Computed values

With DFT-PBEsol, we obtain for C54 TiSi2 (-2.4% biaxial strain in the (001) plane) (remark: without LO-TO splitting) a highest phonon wavenumber at q = 0 (without LO–TO splitting) of 448 cm^-1.
With DFT-PBEsol, we obtain for LaPt2Au (P4/mmm) (remark: without LO-TO splitting) a highest phonon wavenumber at q = 0 (without LO–TO splitting) of 164 cm^-1.
Calculations on Ga2AlP2Sb (I-4m2) with DFT-PBEsol (remark: without LO-TO splitting) yield a highest phonon wavenumber at q = 0 (without LO–TO splitting) of 410 cm^-1.
With DFT (LDA), we obtain for AuCd2AlSe4 (I-42m) (remark: without LO-TO splitting) a highest phonon wavenumber at q = 0 (without LO–TO splitting) of 344 cm^-1.
With vdW-DF-C09, we obtain for hcp Au (remark: without LO-TO splitting) a highest phonon wavenumber at q = 0 (without LO–TO splitting) of 165 cm^-1.
With hybrid DFT (HSE06), we obtain for HfTiNbCu (P4mm) (remark: without LO-TO splitting) a highest phonon wavenumber at q = 0 (without LO–TO splitting) of 248 cm^-1.
With SevenNet-0 (machine-learned potential), we obtain for CaZnO2 (I41/amd) (remark: without LO-TO splitting) a highest phonon wavenumber at q = 0 (without LO–TO splitting) of 475 cm^-1.
With DFT (r2SCAN), we obtain for Ca4N2ClI (R-3m) (-2.4% biaxial strain in the (11-20) plane) (remark: without LO-TO splitting) a highest phonon wavenumber at q = 0 (without LO–TO splitting) of 508 cm^-1.
With DFT (r2SCAN), we obtain for B3 BeS (at 3 GPa) (remark: without LO-TO splitting) a highest phonon wavenumber at q = 0 (without LO–TO splitting) of 588 cm^-1.
With PET-OMat-S (machine-learned potential), we obtain for Hf3Ru2Ni (P4/mmm) (remark: without LO-TO splitting) a highest phonon wavenumber at q = 0 (without LO–TO splitting) of 197 cm^-1.
As measured, HCl (Cmc21) has a highest zone-centre phonon of 2748 cm⁻¹ (77 K, vibrational spectroscopy). With DFT-PBEsol, we obtain for HCl (P63mc) (remark: without LO-TO splitting) a highest phonon wavenumber at q = 0 (without LO–TO splitting) of 2776 cm^-1.
Calculations on Ba2HgO2Br2 (C2/m) with DFT-PBEsol (remark: without LO-TO splitting) yield a highest phonon wavenumber at q = 0 (without LO–TO splitting) of 580 cm^-1.
With N12, we obtain for NbNi2Ga (Fm-3m) (on the lattice of VNi2Ga) (remark: without LO-TO splitting) a highest phonon wavenumber at q = 0 (without LO–TO splitting) of 246 cm^-1.
Calculations on HfNbV2C4 (P2/m) with DFT-PBEsol (remark: without LO-TO splitting) yield a highest phonon wavenumber at q = 0 (without LO–TO splitting) of 716 cm^-1.
With SevenNet-l3i5 (machine-learned potential), we obtain for Hf2MoCN2 (Imm2) (remark: without LO-TO splitting) a highest phonon wavenumber at q = 0 (without LO–TO splitting) of 588 cm^-1.
Calculations on HgSnSe (Cmme) (+2% biaxial strain in the (001) plane, other dimensions held) with rVV10 (remark: without LO-TO splitting) yield a highest phonon wavenumber at q = 0 (without LO–TO splitting) of 146 cm^-1.